DFT results

Task: estimate the r2SCAN result for SnGe₂Si₃N₈ (Pm) (biaxially strained by +2.4% in the (010) plane, cell otherwise fixed).
Answer: minimum optical phonon frequency ω_min at the Γ point (imaginary modes negative) 96.13 cm^-1, one-third of the trace of the high-frequency dielectric tensor 4.680 and direction-averaged n(0) 2.163

Q: What does PBE+D3(BJ) give for WSSe (P-6m2)?
A: The calculated minimum direct band gap is 1.537 eV.
As measured, WSSe (alloy, P63/mmc) has an optical gap of 1.77 eV (1 layer, micro-photoluminescence peak).

Task: estimate the MACE-MPA-0 (machine-learned potential) result for TiNiZn₂ (Fm-3m).
Answer: bulk modulus K 123 GPa

Q: What does r2SCAN give for NaCrSe2 (R-3m) (remark: without LO-TO splitting)?
A: The ω_max(Γ) is 278 cm^-1.

Q: What does PBE give for RuNbN2 (P4/mmm) (at 6 GPa)?
A: The average volume per atom is 10.2 Å³/atom.

Task: estimate the LDA result for Cu₂CdPb (Fm-3m).
Answer: formation enthalpy 0.28 eV per atom

Task: estimate the MACE-MPA-0 (machine-learned potential) result for Cu2TlTe2 (I4/mmm) (at 3 GPa).
Answer: average volume per atom 23.4 Å³/atom

Q: What does PET-MAD-S 1.6 (machine-learned potential) give for MgAl₃B₈ (Pmmm)?
A: The Hill shear modulus is 125.4 GPa and the Young's modulus (Voigt–Reuss–Hill average) is 305.2 GPa.

Q: What does r2SCAN give for Ga₂AlBN₄ (Pm)?
A: The mean distance between the gallium site and the 4 closest atoms is 1.934 Å.

Q: What does PBE give for TaWCN (R3m) (uniaxial strain ∥ [0001]: +3%, transverse dimensions constant)?
A: The D(E) averaged from about 0.2 eV below to about 0.2 eV above EF is 0.301 states/eV per atom and the mean Fermi speed is 6.765 10⁵ m/s.

Task: estimate the LDA result for TiSnS4 (P3m1) (remark: doubtful: the gap is so narrow that the bands may be inverted).
Answer: hole eff. mass (directional harmonic avg.) 0.703 m_0

Q: What does PET-OMat-S (machine-learned potential) give for VNi₃Si₈ (Cmmm)?
A: The bulk modulus K is 134 GPa.

Task: estimate the GFN1-xTB (tight binding) result for Ga4AlAs5 (Cm).
Answer: average volume per atom 23.5 Å³/atom

Task: estimate the r2SCAN result for K2PbClF6 (Fm-3m) (at 0.5 GPa).
Answer: average volume per atom 20.8 Å³/atom

Task: estimate the r2SCAN result for WCu₅ (R-3c).
Answer: mass per unit volume 11.23 g cm⁻³, avg. NN distance rNN 2.560 Å, a-axis length 4.477 Å, c-axis length 25.64 Å and mean distance between the tungsten site and the 12 closest atoms 2.599 Å

Q: What does r2SCAN give for Li₄Cd₂CS₂ (P4/mmm)?
A: The formation enthalpy is -0.35 eV per atom.

Task: estimate the LDA result for MnPtNi₆ (Pmm2).
Answer: net magnetization 0.89 μB/atom

Task: estimate the MACE-MPA-0 (machine-learned potential) result for Nb₂TiVSe₈ (C2/m) (biaxial ε∥ = +1.5%, (001) plane).
Answer: average volume per atom 21.9 Å³/atom

Task: estimate the r2SCAN result for PbSiGe₂ (P-4m2) (lattice fixed to that of SnSiGe₂).
Answer: minimum optical phonon frequency ω_min at the Γ point (imaginary modes negative) 45.90 cm^-1

Task: estimate the r2SCAN result for Zr4Hf3N7 (C2/m) (+1% biaxial strain in the (001) plane).
Answer: maximum distance from Hf to its first-shell neighbors 2.284 Å and strain component in the direction normal to (001) -0.720 %

Task: estimate the PBEsol result for WMo2N3 (P63/mmc).
Answer: average volume per atom 9.9 Å³/atom

Task: estimate the PET-OMat-S (machine-learned potential) result for TaVO₄ (Cmmm).
Answer: average volume per atom 11.5 Å³/atom

Task: estimate the LDA result for D019 V₃Sn (pressure: 4 GPa).
Answer: D(E) averaged from about 0.2 eV below to about 0.2 eV above EF 1.308 states/eV per atom

Q: What does PBE give for SnSi7 (R3) (at 6 GPa)?
A: The calculated bandgap energy is 0.00 eV.